DFT results

[GGA-PBEsol] post-perovskite calcium iridate: unit cell dimension a = 3.174 angstrom, b-axis length = 9.677 angstrom, lattice constant c = 7.247 angstrom [measured: a = 3.147, b = 9.866, c = 7.302 Å (diffraction, on the paper's own axes)]
[r²SCAN] cubic Mg3ZnO4 (magnesium zinc oxide) in Pm-3m, no. 221, Ga at the Mg position, substitution level 1/12: unit cell dimension a = 4.251 angstrom, average bond length at the dopant site (6 nearest neighbors) = 2.128 angstrom, relative change in volume per atom = 2.021 %
[GGA-PBEsol] orthorhombic HfZrN2 (hafnium zirconium nitride) in Pmma, no. 51, W at the Hf position, x_W = 25%: unit cell dimension a = 5.446 angstrom, b-axis length = 3.100 angstrom, lattice constant c = 5.372 angstrom, average bond length at the dopant site (6 nearest neighbors) = 2.205 angstrom, relative change in volume per atom = -1.992 %
[r²SCAN] Zr3CN in R3c: unit cell dimension a = 5.699 angstrom, lattice constant c = 15.96 angstrom
[GGA-PBEsol] TaV4Mo in F-43m: unit cell dimension a = 6.992 angstrom
[GGA-PBEsol] rhombohedral LiMg2Mn3O8 (lithium magnesium manganese oxide) in R3m, no. 160: unit cell dimension a = 5.728 angstrom, lattice constant c = 14.51 angstrom, crystallographic density D_x = 4.210 g/cm³, ⟨d_NN⟩ = 1.920 angstrom, mean interatomic distance between magnesium and its 4 nearest neighbouring atoms = 1.993 angstrom
[PBE+D3(BJ)] triclinic hafnium(IV) chloride in P-1, no. 2, S at the Cl position (2-fold site), substitution level 1/24: unit cell dimension a = 6.189 angstrom, b-axis length = 6.333 angstrom, lattice constant c = 7.336 angstrom, average bond length at the dopant site (2 nearest neighbors) = 2.575 angstrom, relative change in volume per atom = -0.340 %
[GGA-PBE] tetragonal ReMoO6 (rhenium molybdenum oxide) in P4/nmm, no. 129: unit cell dimension a = 5.347 angstrom, lattice constant c = 7.689 angstrom
[r²SCAN] LiPd2Sn in Fm-3m, Cu substituting for Pd, 1 in 16: unit cell dimension a = 6.290 angstrom, average bond length at the dopant site (8 nearest neighbors) = 2.682 angstrom, relative change in volume per atom = -0.255 %
[GGA-PBEsol] tetragonal Hf3Ge2 (hafnium germanide) in P4/mbm, no. 127, Y at the Hf position (4-fold site), substitution level 1/18: unit cell dimension a = 7.138 angstrom, lattice constant c = 3.658 angstrom, average bond length at the dopant site (4 nearest neighbors) = 2.830 angstrom, relative change in volume per atom = 1.206 %
[GGA-PBEsol] cubic MnPtNi6 intermetallic in Fm-3m, no. 225, Mg at the Mn position, substitution level 1/4: unit cell dimension a = 7.140 angstrom, average bond length at the dopant site (12 nearest neighbors) = 2.562 angstrom, relative change in volume per atom = 0.595 %
[GGA-PBE] orthorhombic CuAl7 intermetallic in Cmmm, no. 65: unit cell dimension a = 7.862 angstrom, b-axis length = 11.51 angstrom, lattice constant c = 2.799 angstrom
[GGA-PBEsol] tellurium-I: unit cell dimension a = 4.297 angstrom, lattice constant c = 5.949 angstrom, crystallographic density D_x = 6.683 g/cm³ [measured: a = 4.457, c = 5.929 Å (trigonal, 300 K), density = 6.24 g/cm³ (hexagonal-rhombohedral, 293 K)]
[GGA-PBEsol] trigonal SnGe9Si2 in P3m1, no. 156: unit cell dimension a = 4.020 angstrom, lattice constant c = 19.94 angstrom
[GGA-PBEsol] hexagonal RuIr intermetallic in P-6m2, no. 187: unit cell dimension a = 2.709 angstrom, lattice constant c = 4.310 angstrom
[GGA-PBEsol] half-Heusler MgAuSn: unit cell dimension a = 6.419 angstrom [measured: a = 6.41 Å (filled zinc blende type)]